First-principles data

Task: estimate the r²SCAN result for cubic WRe (Pm-3m).
Answer: volume per atom 15.3 Å³ per atom

Q: What does r²SCAN give for hexagonal Nb2VN3 (P-6m2)?
A: The volume per atom is 10.1 Å³ per atom.

Task: estimate the HSE06 result for BiCuSCl2 (Cmcm).
Answer: volume per atom 22.4 Å³ per atom
Experimentally, BiCuSCl2 (Cmcm) has a volume of 21.81 Å³/atom (diffraction).

Task: estimate the r²SCAN+D4 result for orthorhombic antimony(III) oxyfluoride (SbOF) (Pbcm).
Answer: volume per atom 16.9 Å³ per atom
When SbOF (Pnma) is measured, the volume is 16.62 Å³/atom (diffraction).

Q: What does r²SCAN give for cubic Ti3InH (Pm-3m)?
A: The volume per atom is 14.4 Å³ per atom.

Task: estimate the r²SCAN+rVV10 result for tetragonal K2GaNbS4 (I-42m).
Answer: volume per atom 25.8 Å³ per atom

Task: estimate the r²SCAN+rVV10 result for monoclinic CsHfIO6 (P2/c).
Answer: volume per atom 15.8 Å³ per atom

Q: What does r²SCAN+rVV10 give for perovskite barium zirconium sulfide?
A: The volume per atom is 24.9 Å³ per atom.

Task: estimate the LDA result for monoclinic LiTaMoO6 (P21/c).
Answer: volume per atom 10.4 Å³ per atom

Task: estimate the r²SCAN+rVV10 result for elpasolite cesium sodium lanthanum chloride.
Answer: volume per atom 32.2 Å³ per atom

Task: estimate the r²SCAN result for orthorhombic Tl2BiInS4 (Imma).
Answer: volume per atom 25.5 Å³ per atom

Q: What does r²SCAN give for orthorhombic Cs4SnSiP4 (I222)?
A: The volume per atom is 35.5 Å³ per atom.